Within DFT (LDA), Cd4ZnSe5 (space group R-3m) (remark: doubtful: it includes the strain energy of another functional's geometry) is found to have a formation energy of -0.42 eV/atom.
NbSi2 (space group Cmcm) (-1.2% biaxial strain in the (001) plane) was studied in MACE-MPA-0 (machine-learned potential) (remark: without LO-TO splitting), where its maximum zone-center phonon frequency (no LO-TO splitting) equals 369 cm⁻¹.
Ga2PBi (space group I-42d) was studied in DFT (r2SCAN), where its average volume per atom equals 25.3 Å3/atom.
AlB2-type CrB2 (space group P6/mmm) was studied in DFT (LDA), where its density of states within about 0.2 eV of the Fermi energy equals 0.859 states/eV per atom, its Fermi velocity averaged over the Fermi surface equals 2.626 10⁵ m/s, its spin polarisation of the electronic states near the Fermi level equals 48.93 % and its highest spin moment of any atom equals 0.759 μ_B. Experimentally, it has an ordered moment of 0.5 μB (hexagonal C32 (AlB2-type), single crystal, for Cr, neutron scattering).
Within hybrid DFT (HSE06), LaTlSe2 (space group P63/mmc) is found to have a theoretical minimum direct band gap of 2.942 eV.
Within DFT-PBEsol, ordered Cs0.5K0.5ZnP (space group P-3m1) is found to have a theoretical minimum direct band gap of 0.846 eV.
Within hybrid DFT (HSE06), W2Ru3Al (space group P4/mmm) (in the unit cell of Ti2Ru3Al) is found to have a density of states within about 0.2 eV of the Fermi energy of 0.683 states/eV per atom.
Within BLYP, SrZnPdGe2 (space group I-4m2) is found to have a density of states within about 0.2 eV of the Fermi energy of 0.364 states/eV per atom.
Within sX-LDA, ordered In0.4Ga0.4Al0.2As (space group R3m) (in the unit cell of In2Ga2AlP5) is found to have a theoretical band-gap energy of 1.00 eV.
Within DFT (LDA), HgScAu2Si2 (space group P-6m2) (under biaxial strain of +4.5% in the (0001) plane, other dimensions fixed) is found to have a density of states within about 0.2 eV of the Fermi energy of 0.315 states/eV per atom, an E(ε) − E(0) of 57.88 meV per atom and a mean in-plane normal stress in the tension-positive convention of 10.30 GPa.
kesterite Cu2ZnGeTe4 ((110) biaxial strain, ε = +0.5%) was studied in PET-OMat-S (machine-learned potential), where its lowest zone-center optical phonon frequency (negative if imaginary) equals 53.18 cm⁻¹.
Within hybrid DFT (HSE06), KNa2TlBrCl3 (space group Pm) is found to have a theoretical band-gap energy of 4.50 eV.
Within PBEsol0+SOC, LiSc2NbO6 (space group R3) ((0001) biaxial strain, ε = +1.5%) is found to have an average volume per atom of 11.5 Å3/atom.
CsLuSSe (space group R3m) was studied in DFT (r2SCAN), where its lowest zone-center optical phonon frequency (negative if imaginary) equals 49.83 cm⁻¹, its direction-averaged lattice contribution to the thermal conductivity at 300 K equals 3.074 W/m·K, its κ_lat ⊥ c at 300 K equals 3.620 W/m·K, its phonon thermal conductivity along the c-axis at 300 K equals 1.981 W/m·K and its directionally averaged lattice thermal conductivity at 300 K without isotope scattering equals 3.086 W/m·K.
Cu2Zn3 (space group P-3m1) was studied in PET-OMAD-S (machine-learned potential), where its second-order elastic constant C44 equals 31.24 GPa, its polycrystalline Poisson's ratio ν (Hill average) equals 0.354, its longitudinal wave speed c_L in a polycrystal equals 4.344 km s⁻¹, its transverse elastic wave velocity in the polycrystal equals 2.065 km s⁻¹ and its Debye temperature from elastic wave velocities equals 286.9 K.
M'-LuTaO4 (space group P2/c) was studied in DFT-PBEsol, where its lowest zone-center optical phonon frequency (negative if imaginary) equals 99.46 cm⁻¹, its ε_∞ (isotropic average) equals 4.807 and its n_∞ (orientational average) equals 2.192. In experiments on it, the electronic permittivity is 4.18 (M'-type fergusonite, P2/a, ceramic, 300 K, infrared reflectivity fit).
Ca3Zn5O8 (space group P3m1) was studied in DFT (LDA) (remark: doubtful: it includes the strain energy of another functional's geometry), where its formation energy equals -2.19 eV/atom.
Within DFT (r2SCAN), Y2VSbO8 (space group I-4m2) is found to have an average volume per atom of 14.0 Å3/atom.
Within DFT (LDA), Ga2AlB2P5 (space group R3m) is found to have an average electron effective mass of 0.38 mₑ.
Within vdW-DF-cx, Ti2Ge (space group I4/mcm) is found to have a density of states within about 0.2 eV of the Fermi energy of 0.526 states/eV per atom.
Sn2HfGeN4 (space group Cm) (uniaxially strained by +2% along [010]) was studied in DFT (r2SCAN) (remark: without LO-TO splitting), where its maximum zone-center phonon frequency (no LO-TO splitting) equals 769 cm⁻¹.
Zr5Zn (space group P-62m) (shear strain of +2.25% between the [1-100] and [11-20] directions) was studied in HISS, where its theoretical band-gap energy equals 0.00 eV.
La2ScSbTe6 (space group Cm) was studied in r2SCAN+D3(BJ), where its average volume per atom equals 35.9 Å3/atom.
ordered Ta4AlSi0.5Ge0.5 (space group P422) was studied in DFT (LDA), where its average volume per atom equals 16.1 Å3/atom.